- Cs2RuI6 (Fm-3m), on the lattice of Rb2RuI6: LDA (remark: doubtful: the smearing may have much effect on the result) net magnetic moment 0.22 μB per atom
- Ni3Fe4 (No. 139): PBEsol net magnetic moment 1.78 μB per atom
- Al4AgNiCo2 (No. 25): HISS net magnetic moment 0.35 μB per atom
- LaMn2Si2N (Cmmm), +1% uniaxial strain along [100]: r²SCAN net magnetic moment 0.00 μB per atom
- Mn2PdAl3 (P4/mmm), spins ferromagnetic: r²SCAN net magnetic moment 0.80 μB per atom
- CrCuIn2S4 (No. 38): PBEsol net magnetic moment 0.59 μB per atom
- MoPt3 (Pm-3m), +1.5% biaxial strain in the (001) plane: HSE06 net magnetic moment 0.55 μB per atom
- NpAsTe (No. 129): HSE06 net magnetic moment 1.16 μB per atom
- RhIrSrO6 (No. 163): TASK net magnetic moment 0.22 μB per atom
- Co3Mn (No. 187), at the lattice parameters of WCo3: HSE12s net magnetic moment 2.60 μB per atom [experiment: unstrained Co0.75Mn0.25 (alloy, Fm-3m): saturation moment per atom 0.5 μB (magnetisation)]
- Ni12PtFe3 (No. 123): optB88-vdW net magnetic moment 0.99 μB per atom
- CoAg5 (Cmmm): LDA (remark: not the ground state) net magnetic moment 0.26 μB per atom
- Pd5Co3 (No. 10): vdW-DF2 (remark: not the ground state) net magnetic moment 0.00 μB per atom
- CoPd2Zn (P4mm), +1.5% biaxial strain in the (001) plane, other dimensions held: HSE06 net magnetic moment 0.61 μB per atom
- AuMn2CrN (No. 123): LDA (remark: doubtful) net magnetic moment 0.66 μB per atom
- FeSe2I (C2/m): r²SCAN net magnetic moment 0.00 μB per atom